Computed values

| Crystal | Symmetry | Case | Functional | Result | observed |
|---|---|---|---|---|---|
| SrSnO3 | Cmcm | - | MACE-MPA-0 (machine-learned potential) | average volume per atom 14 A^3/atom | SrSnO3 (Pnma): volume = 13.07 Å³/atom (diffraction) |
| D022 NbAl3 | - | under 6 GPa | DFT (LDA) | mean density of states in a window of roughly ±0.2 eV centred on EF 0.121 states/eV per atom | - |
| Ge1 Si1 Ta1 Ti1 | No. 25 | under uniaxial strain of +1% in the [010] direction | DFT-r2SCAN | cell length a 3.500 angstrom; unit-cell parameter b 7.704 angstrom; cell length c 4.714 angstrom; mass density 8.608 g/cm^3; mean distance to the closest neighbouring atom 2.599 angstrom; shortest bond length from Si to its first coordination sphere 2.567 angstrom | - |
| TiMo7 | P2/m | +1.8% shear strain between [100] and [010] | DFT-PBE | mean density of states in a window of roughly ±0.2 eV centred on EF 0.555 states/eV per atom; strain energy 1.966 meV/atom; shear stress component 2.226 GPa | - |